First-principles data

| formula | space group | case | functional | remark | average volume per atom [A^3/atom] | experiment |
|---|---|---|---|---|---|---|
| chalcopyrite zinc tin arsenide | I4̄2d | -1.6% [001] uniaxial strain | PBEsol+U | - | 24.7 | unstrained ZnSnAs2 (I-42d): volume = 25.04 Å³/atom (diffraction) |
| Sc₂PbSnO₆ | R3 | - | r²SCAN | - | 13.1 | - |
| KRhTe₂ | P3̄m1 | - | r²SCAN | - | 28.3 | - |
| ScInZnSe3 | Cmcm | +2% biaxial strain in the (010) plane | HSE06 | - | 25.8 | - |
| CoPt₂Ni | P4/mmm | - | r²SCAN | - | 13.3 | - |
| In2Al5As4Bi3 | R3m | - | LDA | - | 27.2 | - |
| YRuAl | P6̄2m | - | HSE06 | - | 18.7 | - |
| Lu₃AuO₆ | P1̄ | - | SevenNet-l3i5 (machine-learned potential) | - | 13.0 | - |
| RbSnInBr₄Cl₂ | C2 | biaxial ε_∥ = -0.8%, (001) plane | GGA-PBEsol | - | 36.3 | - |
| NbAu₆Ga | P4/mmm | - | GGA-PBEsol | - | 17.0 | - |
| Ga5As2Sb3 | I-4m2 | - | r²SCAN | - | 26.3 | - |
| cubic Laves phase TaCr₂ | - | biaxial ε_∥ = +2.25%, (111) plane | GAM | - | 14.1 | unstrained TaCr2 (P63/mmc): volume = 14.11 Å³/atom (diffraction) |
| GeBi₂SeTe₃ | R3m | biaxial ε_∥ = +2.4%, (112̄0) plane | GFN1-xTB (tight binding) | - | 28.0 | - |
| Rb3NbSe4 | I-43m | - | GGA-PBEsol | - | 34.9 | - |
| TaIrCu₄ | F4̄3m | - | TM | - | 12.5 | - |
| RuAsP | Pmn2₁ | biaxial ε_∥ = +3%, (001) plane | PET-OMat-S+D3(BJ) (machine-learned potential) | - | 16.1 | - |
| Ni₂Pt₂Al | C2/m | - | GGA-PBEsol | - | 12.9 | - |
| Na₂LaBiS₄ | P2/m | - | PET-OMat-S (machine-learned potential) | - | 25.1 | - |
| GaCl | Cmcm | +1.6% uniaxial strain along [001] | HSE06+D3(BJ) | doubtful: it relaxed to a cell whose proportions differ from the given one's by over 8% | 25.2 | - |
| VCr₂ | I4/mmm | - | BLYP | - | 12.5 | - |
| Zn₄InGaO₇ | P6₃/mmc | +2% [11̄00] uniaxial strain | GGA-PBEsol | - | 11.8 | - |
| TaRu3B | Pm-3m | - | SevenNet-0 (machine-learned potential) | - | 13.5 | - |
| ordered Mg₀.₇₅Zn₀.₂₅O | P3m1 | - | GGA-PBEsol | - | 11.9 | - |
| MgVGe | P4/nmm | 4 GPa | r²SCAN | - | 16.0 | - |
| ordered SnW₀.₅Mo₀.₅S₄ | P3m1 | - | rVV10 | - | 20.8 | - |
| Ba3Lu2O7 | I4/mmm | -1% biaxial strain in the (110) plane | r²SCAN | - | 16.5 | - |
| CoNi₂Cu₃Zn₃Al₃ | Cmm2 | - | SevenNet-0 (machine-learned potential) | - | 12.7 | - |
| ordered Hg₀.₄Zn₀.₆S | R3m | - | LDA | - | 21.0 | - |
| ordered CuIn₀.₅Ga₀.₅SeTe | C2 | - | r²SCAN | - | 25.9 | - |
| Mg₃Te₂S | Cm | - | PET-OMAD-S+D3(BJ) (machine-learned potential) | - | 27.2 | - |
| Ruddlesden–Popper Sr₄Ti₃O₁₀ | - | biaxial ε_∥ = -1.6%, (110) plane | r²SCAN | - | 12.3 | - |
| BeMn4Se2Te3 | Cm | - | HSE06 | not the ground state | 27.9 | - |